DFT results

compound  symmetry  system  method  remark  electron effective mass [electron masses]  experiment
rutile HfO2  P42/mnm  +3% uniaxial strain along [110]  DFT-PBEsol  -  0.70  -
GeSi2O6  C2  -1% uniaxial strain along [001]  DFT-PBEsol  -  0.52  -
TiSi3O8  C2/m  -  vdW-DF-C09  doubtful  2.29  -
PtZrTiS₆  -  two-dimensional structure, +0.75% biaxial strain in its plane  RPBE  -  1.31  -
Ga3AlO6  Cm  -  PBE+D3  -  0.27  -
rock-salt silver(I) chloride  -  +0.75% uniaxial strain along [110]  DFT (LDA)  -  0.25  unstrained AgCl (Fm-3m): electron mass = 0.3988 m_e (cyclotron resonance)
ordered Mg₀.₂Zn₀.₈O  R3m  +1% biaxial strain in the (0001) plane  DFT (r2SCAN)  -  0.22  -
GaAlBN₃  P3m1  at 5 GPa  DFT-PBEsol  -  0.40  -
ordered Ge₂.₅Sn₀.₅N₄  Pm  -1% biaxial strain in the (100) plane  DFT (r2SCAN)  -  0.23  -
ordered AlP₀.₂As₀.₈  R3m  +0.5% biaxial strain in the (0001) plane  DFT-PBEsol  -  0.32  -
Sr₂GaSbO₆  P4/mcc  -  DFT-PBEsol  -  0.30  -
WMoS4  R3m  -  vdW-DF-C09  -  0.59  -
YSc₅In₂N₈  R3m  -  r2SCAN+D3(BJ)  -  0.49  -
alpha-germanium(IV) nitride  -  -  DFT-PBE  -  0.24  -
ZrTeO₄  Cmmm  -  DFT-PBEsol  -  0.41  -
Rb₃NbO₈  I4̄2m  -0.5% biaxial strain in the (100) plane  DFT-PBE  -  2.25  -
BaGeCl₄  P4/nmm  -  rev-vdW-DF2  -  0.50  -
GaAl₄PAs₄  R3m  -  DFT-PBE  -  0.10  -
B1 rubidium hydride  -  -  AM05  -  0.47  -
karrooite (MgTi2O5)  Cmcm  +2% biaxial strain in the (100) plane  DFT-PBEsol  doubtful  1.88  -
Ag₂LiScCl₆  Fm3̄m  -  DFT (LDA)  -  0.30  -
Ca₂PH  P3m1  -  rSCAN  -  1.14  -
potassium hexachlorostannate(IV)  Fm3̄m  -1.2% uniaxial strain along [110]  PW91  -  0.52  -
Al₃GaSb₂As₂  Cmm2  -  DFT (LDA)  -  0.12  -